Relaxed structures from a DFT study of N on O's site in ZnO (P63mc)

They can include metastable forms, forms that only their symmetry keeps from distorting, and reference structures, such as a clean host or a free molecule. Many lattices were held, and may come from another functional.

A supercell with the defect (1 N, 35 O and 36 Zn atoms, charge +1, net moment 2 μB), relaxed in r2SCAN:
72
Lattice="9.7223 0 0 4.8612 8.4198 0 0 0 10.4402" pbc="T T T"
O 3.248 1.865 1.983
O 6.473 1.865 1.982
N 9.722 1.871 2.006
O 4.861 4.678 1.978
O 8.104 4.687 1.983
O 11.341 4.687 1.982
O 6.49 7.481 1.982
O 9.722 7.484 1.979
O 12.953 7.481 1.983
Zn 1.617 0.938 2.592
Zn 4.861 0.929 2.618
Zn 8.105 0.938 2.591
Zn 3.241 3.743 2.606
Zn 6.48 3.742 2.606
Zn 9.722 3.738 2.592
Zn 4.861 6.548 2.606
Zn 8.107 6.552 2.618
Zn 11.336 6.552 2.618
O 1.622 0.935 4.571
O 4.861 0.934 4.593
O 8.1 0.934 4.57
O 3.239 3.742 4.586
O 6.482 3.741 4.586
O 9.722 3.744 4.572
O 4.861 6.55 4.586
O 8.102 6.549 4.593
O 11.341 6.549 4.593
Zn 3.242 1.875 5.218
Zn 6.48 1.874 5.218
Zn 9.722 1.871 5.221
Zn 4.861 4.677 5.218
Zn 8.098 4.676 5.218
Zn 11.346 4.677 5.219
Zn 6.478 7.481 5.218
Zn 9.722 7.484 5.226
Zn 12.965 7.481 5.218
O 3.236 1.87 7.199
O 6.485 1.869 7.199
O 9.722 1.871 7.199
O 4.861 4.678 7.199
O 8.105 4.674 7.199
O 11.339 4.675 7.2
O 6.48 7.488 7.199
O 9.722 7.484 7.203
O 12.964 7.489 7.198
Zn 1.622 0.935 7.826
Zn 4.86 0.936 7.823
Zn 8.099 0.934 7.825
Zn 3.241 3.743 7.828
Zn 6.479 3.743 7.827
Zn 9.722 3.744 7.826
Zn 4.861 6.547 7.827
Zn 8.102 6.549 7.824
Zn 11.342 6.549 7.823
O 1.611 0.939 9.822
O 4.86 0.934 9.807
O 8.109 0.94 9.821
O 3.237 3.74 9.812
O 6.484 3.74 9.812
O 9.722 3.731 9.822
O 8.102 6.548 9.808
O 11.341 6.549 9.808
O 4.86 6.551 9.812
Zn 3.248 1.872 10.438
Zn 6.472 1.872 10.438
Zn 9.721 1.869 10.416
Zn 4.861 4.677 10.433
Zn 8.096 4.683 10.438
Zn 11.348 4.683 10.438
Zn 6.484 7.475 10.438
Zn 9.722 7.484 10.435
Zn 12.96 7.476 10.438

A supercell with the defect (1 N, 95 O and 96 Zn atoms, charge +1, net moment 2 μB), relaxed in r2SCAN:
192
Lattice="12.9631 0 0 6.4815 11.2264 0 0 0 15.6603" pbc="T T T"
Zn 12.994 1.819 0
Zn 11.351 4.669 0.009
Zn 14.581 4.669 0.009
O 3.247 1.869 1.969
O 6.48 1.875 1.976
O 9.712 1.874 1.98
N 12.953 1.882 1.989
O 4.852 4.678 1.977
O 8.098 4.681 1.977
O 11.343 4.689 1.993
O 14.562 4.671 1.994
O 6.477 7.491 1.977
O 9.722 7.484 1.976
O 12.965 7.487 1.979
O 16.2 7.485 1.979
O 8.112 10.288 1.972
O 11.347 10.292 1.976
O 14.587 10.295 1.979
O 17.819 10.311 1.986
Zn 1.628 0.935 2.561
Zn 4.869 0.932 2.606
Zn 8.091 0.935 2.612
Zn 11.33 0.959 2.609
Zn 3.235 3.746 2.605
Zn 6.477 3.748 2.607
Zn 12.941 3.72 2.637
Zn 9.716 3.754 2.609
Zn 4.861 6.55 2.608
Zn 8.099 6.554 2.606
Zn 11.343 6.561 2.616
Zn 14.579 6.55 2.613
Zn 9.732 9.349 2.606
Zn 6.482 9.36 2.601
Zn 12.966 9.356 2.61
Zn 16.201 9.354 2.61
O 1.602 0.95 4.54
O 4.852 0.941 4.583
O 8.099 0.941 4.587
O 11.334 0.944 4.58
O 3.233 3.747 4.583
O 6.477 3.746 4.585
O 9.718 3.75 4.588
O 12.955 3.77 4.612
O 4.858 6.553 4.587
O 8.099 6.556 4.586
O 11.338 6.564 4.594
O 14.583 6.56 4.589
O 6.477 9.364 4.581
O 9.717 9.368 4.584
O 12.963 9.363 4.588
O 16.204 9.364 4.586
Zn 3.231 1.878 5.208
Zn 6.475 1.878 5.22
Zn 9.712 1.885 5.227
Zn 12.955 1.89 5.225
Zn 4.857 4.682 5.219
Zn 8.095 4.686 5.221
Zn 11.327 4.697 5.233
Zn 14.587 4.694 5.229
Zn 6.479 7.489 5.217
Zn 9.715 7.496 5.222
Zn 12.962 7.492 5.226
Zn 16.205 7.491 5.223
Zn 8.095 10.302 5.206
Zn 11.342 10.296 5.219
Zn 14.582 10.296 5.223
Zn 17.824 10.295 5.22
O 3.232 1.871 7.185
O 6.478 1.873 7.197
O 9.721 1.875 7.2
O 12.96 1.874 7.196
O 4.857 4.678 7.198
O 8.099 4.68 7.2
O 11.337 4.682 7.209
O 14.582 4.681 7.205
O 6.479 7.489 7.196
O 9.719 7.489 7.2
O 12.962 7.486 7.204
O 16.202 7.488 7.201
O 8.098 10.301 7.183
O 11.341 10.294 7.197
O 14.583 10.294 7.2
O 17.822 10.297 7.195
Zn 1.617 0.939 7.835
Zn 4.856 0.939 7.825
Zn 8.098 0.938 7.832
Zn 11.339 0.939 7.836
Zn 3.239 3.742 7.83
Zn 6.479 3.744 7.83
Zn 9.717 3.746 7.838
Zn 12.959 3.748 7.833
Zn 4.86 6.55 7.829
Zn 8.098 6.551 7.829
Zn 11.339 6.555 7.836
Zn 14.583 6.552 7.837
Zn 6.481 9.359 7.825
Zn 9.718 9.361 7.824
Zn 12.961 9.358 7.831
Zn 16.203 9.358 7.833
O 1.622 0.934 9.812
O 4.862 0.936 9.805
O 8.105 0.936 9.813
O 11.344 0.935 9.814
O 3.24 3.742 9.811
O 6.482 3.742 9.811
O 9.724 3.742 9.819
O 12.964 3.74 9.814
O 4.861 6.549 9.81
O 8.102 6.549 9.81
O 11.345 6.546 9.817
O 14.585 6.546 9.818
O 6.482 9.356 9.805
O 9.724 9.355 9.804
O 12.965 9.355 9.811
O 16.206 9.355 9.813
Zn 3.245 1.872 10.436
Zn 6.482 1.871 10.436
Zn 9.723 1.871 10.444
Zn 12.965 1.871 10.438
Zn 4.862 4.678 10.438
Zn 8.102 4.679 10.44
Zn 11.345 4.677 10.446
Zn 14.584 4.676 10.444
Zn 6.482 7.484 10.436
Zn 9.723 7.484 10.436
Zn 12.964 7.485 10.441
Zn 16.206 7.484 10.441
Zn 8.104 10.286 10.434
Zn 11.344 10.291 10.434
Zn 14.585 10.291 10.439
Zn 17.827 10.289 10.44
O 3.248 1.869 12.419
O 6.486 1.869 12.42
O 9.728 1.867 12.43
O 12.968 1.861 12.424
O 4.86 4.674 12.422
O 8.105 4.673 12.424
O 11.353 4.666 12.434
O 14.578 4.667 12.433
O 6.482 7.48 12.42
O 9.727 7.475 12.42
O 12.965 7.479 12.425
O 16.203 7.479 12.425
O 8.105 10.277 12.416
O 11.346 10.287 12.417
O 14.586 10.288 12.423
O 17.826 10.287 12.426
Zn 1.632 0.923 13.023
Zn 4.868 0.93 13.041
Zn 8.103 0.932 13.045
Zn 11.346 0.929 13.042
Zn 3.243 3.739 13.049
Zn 6.482 3.74 13.045
Zn 4.863 6.545 13.046
Zn 8.103 6.546 13.045
Zn 11.346 6.542 13.047
Zn 14.584 6.542 13.049
Zn 6.484 9.348 13.047
Zn 9.729 9.346 13.041
Zn 16.204 9.35 13.047
Zn 12.965 9.351 13.043
Zn 9.723 3.741 13.052
Zn 12.966 3.726 13.057
O 1.642 0.916 15.008
O 4.873 0.929 15.027
O 8.111 0.932 15.032
O 11.357 0.933 15.035
O 3.238 3.739 15.036
O 6.484 3.74 15.03
O 9.73 3.738 15.039
O 4.862 6.546 15.031
O 8.105 6.547 15.029
O 11.353 6.531 15.033
O 14.583 6.533 15.037
O 9.735 9.343 15.025
O 12.97 9.349 15.028
O 6.483 9.354 15.034
O 16.207 9.351 15.034
O 12.968 3.695 15.058
Zn 3.255 1.865 15.64
Zn 8.116 10.271 15.645
Zn 6.489 1.87 15.651
Zn 9.725 1.868 15.652
Zn 4.864 4.676 15.653
Zn 8.104 4.677 15.654
Zn 6.484 7.478 15.654
Zn 9.73 7.472 15.654
Zn 12.965 7.481 15.657
Zn 16.203 7.476 15.654
Zn 11.35 10.284 15.652
Zn 14.584 10.286 15.655
Zn 17.823 10.281 15.658

A supercell with the defect (1 N, 35 O and 36 Zn atoms, charge +1, net moment 2 μB), relaxed in HSE06 with r2SCAN's correction to the forces for the k-mesh:
72
Lattice="9.7644 0 0 4.8822 8.4562 0 0 0 10.4873" pbc="T T T"
Zn 3.265 1.889 0.003
O 3.239 1.863 1.998
O 6.514 1.874 1.989
O 4.871 4.682 1.983
O 8.118 4.71 1.98
O 11.39 4.7 1.983
O 6.51 7.49 1.989
O 9.766 7.516 1.988
O 13.023 7.503 1.984
N 9.798 1.89 2.104
Zn 4.873 0.932 2.627
Zn 3.248 3.748 2.627
Zn 6.496 3.759 2.623
Zn 9.746 3.846 2.614
Zn 4.882 6.548 2.626
Zn 8.144 6.58 2.628
Zn 11.383 6.573 2.624
Zn 1.674 0.866 2.662
Zn 8.037 0.862 2.653
O 1.642 0.932 4.632
O 4.893 0.941 4.609
O 8.153 0.945 4.604
O 3.26 3.755 4.61
O 6.515 3.758 4.606
O 9.77 3.753 4.589
O 4.89 6.576 4.61
O 8.147 6.577 4.61
O 11.399 6.581 4.606
Zn 6.51 1.889 5.248
Zn 4.887 4.697 5.244
Zn 8.135 4.701 5.239
Zn 11.407 4.702 5.237
Zn 9.773 7.52 5.248
Zn 13.031 7.504 5.25
Zn 3.275 1.885 5.254
Zn 9.782 1.881 5.265
Zn 6.517 7.499 5.258
O 3.254 1.878 7.242
O 6.507 1.879 7.233
O 4.879 4.696 7.231
O 8.131 4.701 7.224
O 11.394 4.701 7.223
O 6.507 7.515 7.244
O 9.764 7.518 7.233
O 13.021 7.516 7.234
O 9.763 1.883 7.263
Zn 1.641 0.929 7.85
Zn 8.116 0.928 7.844
Zn 9.762 3.789 7.833
Zn 4.88 0.936 7.867
Zn 3.254 3.759 7.861
Zn 6.504 3.759 7.859
Zn 4.88 6.567 7.865
Zn 8.139 6.579 7.86
Zn 11.388 6.578 7.858
O 1.614 0.948 9.882
O 4.878 0.945 9.86
O 8.133 0.944 9.868
O 3.25 3.757 9.855
O 6.51 3.761 9.851
O 9.761 3.79 9.851
O 4.883 6.578 9.856
O 8.138 6.592 9.851
O 11.393 6.587 9.85
Zn 9.754 1.913 10.241
Zn 6.496 1.893 10.479
Zn 4.881 4.698 10.478
Zn 8.118 4.722 10.475
Zn 11.41 4.718 10.476
Zn 6.51 7.506 10.484
Zn 9.769 7.523 10.482
Zn 13.025 7.506 10.474

A supercell with the defect (1 N, 35 O and 36 Zn atoms, charge +1, net moment 2 μB), relaxed in PBEsol with r2SCAN's correction to the forces for the k-mesh:
72
Lattice="9.708 0 0 4.854 8.4074 0 0 0 10.449" pbc="T T T"
Zn 3.24 1.869 0
Zn 6.474 1.868 0
Zn 9.713 1.858 0.025
Zn 8.098 4.67 0.002
Zn 11.328 4.673 0.003
Zn 6.477 7.476 0.001
Zn 12.944 7.476 0.002
O 3.245 1.861 1.982
O 6.459 1.858 1.981
N 9.706 1.865 1.986
O 4.855 4.673 1.98
O 8.097 4.671 1.985
O 11.322 4.677 1.984
O 6.479 7.478 1.984
O 9.703 7.468 1.98
O 12.929 7.471 1.983
Zn 4.852 0.922 2.622
Zn 1.599 0.956 2.595
Zn 8.111 0.953 2.591
Zn 3.234 3.736 2.607
Zn 6.47 3.732 2.608
Zn 9.711 3.701 2.607
Zn 4.849 6.544 2.607
Zn 8.089 6.536 2.62
Zn 11.317 6.539 2.622
O 1.625 0.937 4.578
O 4.854 0.935 4.596
O 8.086 0.934 4.578
O 3.239 3.741 4.588
O 6.476 3.739 4.588
O 9.712 3.752 4.587
O 4.856 6.543 4.587
O 8.091 6.543 4.594
O 11.326 6.543 4.596
Zn 3.24 1.878 5.224
Zn 6.475 1.875 5.223
Zn 9.709 1.875 5.214
Zn 4.859 4.675 5.225
Zn 8.089 4.675 5.228
Zn 11.336 4.675 5.229
Zn 6.47 7.477 5.223
Zn 9.709 7.476 5.233
Zn 12.949 7.476 5.222
O 3.231 1.867 7.2
O 6.469 1.865 7.201
O 9.704 1.865 7.19
O 4.851 4.669 7.205
O 8.088 4.665 7.206
O 11.321 4.666 7.207
O 6.468 7.472 7.2
O 9.703 7.469 7.209
O 12.941 7.471 7.2
Zn 1.613 0.932 7.828
Zn 4.849 0.931 7.834
Zn 8.086 0.931 7.827
Zn 3.233 3.735 7.841
Zn 6.466 3.733 7.84
Zn 9.703 3.729 7.833
Zn 4.849 6.536 7.839
Zn 8.084 6.535 7.838
Zn 11.322 6.536 7.836
O 1.617 0.938 9.807
O 4.856 0.934 9.815
O 8.097 0.938 9.808
O 3.237 3.737 9.821
O 6.478 3.736 9.821
O 9.713 3.72 9.816
O 4.856 6.546 9.82
O 8.092 6.536 9.819
O 11.328 6.538 9.817
Zn 4.859 4.675 10.448
Zn 9.711 7.475 10.447
